Calculated properties

At the optB86b-vdW level, spinel CdCr2O4 (Fd-3m, #227) shows a Cr spin magnetic moment ms of 2.37 Bohr magnetons.
According to HSE06+D3, Cr2GeC MAX phase has a Cr spin magnetic moment ms of 2.30 Bohr magnetons.
According to revPBE+D3, K3Cr2P3S12 (P21/c, #14) (remark: it relaxed far from the starting structure) has a Cr spin magnetic moment ms of 2.56 Bohr magnetons.
According to MS2, CaTi2O4-type MgCr2O4 has a Cr spin magnetic moment ms of 2.29 Bohr magnetons. Experiment gives MgCr2O4 (I41/amd) an ordered moment of 1.63 μB (for Cr, neutron powder diffraction).
According to RPBE, ureyite (NaCrSi2O6) has a Cr spin magnetic moment ms of 2.41 Bohr magnetons. In the lab, it shows an ordered moment of 2.3 μB (for Cr).
At the r²SCANh level, rutile-type CrO2 shows a Cr spin magnetic moment ms of 1.87 Bohr magnetons.
At the r²SCAN+rVV10 level, ZnCr2O4 (Fd-3m) shows a Cr spin magnetic moment ms of 2.39 Bohr magnetons.
At the r²SCAN+D4 level, CrOCl (Pmmn, #59) shows a Cr spin magnetic moment ms of 2.44 Bohr magnetons.
At the BEEF-vdW level, delafossite PdCrO2 shows a Cr spin magnetic moment ms of 2.33 Bohr magnetons. Experimentally, PdCrO2 (R-3m) has an ordered moment of 2.2 μB (delafossite, single crystal, for Cr, 2 K, single-crystal neutron diffraction).
At the GGA-PBEsol level, Cr23C6 (Fm-3m, #225) shows a Cr spin magnetic moment ms of 0.00 Bohr magnetons.
At the r²SCAN+D4 level, Ba3Cr2O8 (R-3m, #166) shows a Cr spin magnetic moment ms of 0.74 Bohr magnetons.
At the vdW-DF-cx level, monoclinic CrS shows a Cr spin magnetic moment ms of 2.30 Bohr magnetons. Measurements on it find an ordered moment of 3.4 μB (monoclinic, for Cr, neutron diffraction).
At the OFR2 level, Cr3Ir (Pm-3n) shows a Cr spin magnetic moment ms of 1.32 Bohr magnetons.
At the rev-vdW-DF2 level, CrSb2 (Pnnm, #58) shows a Cr spin magnetic moment ms of 2.56 Bohr magnetons. In the lab, it shows an ordered moment of 1.94 μB (marcasite, for Cr, neutron diffraction).
At the RPBE level, CrCl3 (C2/m) shows a Cr spin magnetic moment ms of 2.72 Bohr magnetons. In experiments on CrCl3 (R-3), the ordered moment is 2.86 μB (for Cr, at 5.5 K, by neutron diffraction, on a single crystal).
At the r2SCAN meta-GGA level, C15 ZrCr2 shows a Cr spin magnetic moment ms of 2.66 Bohr magnetons.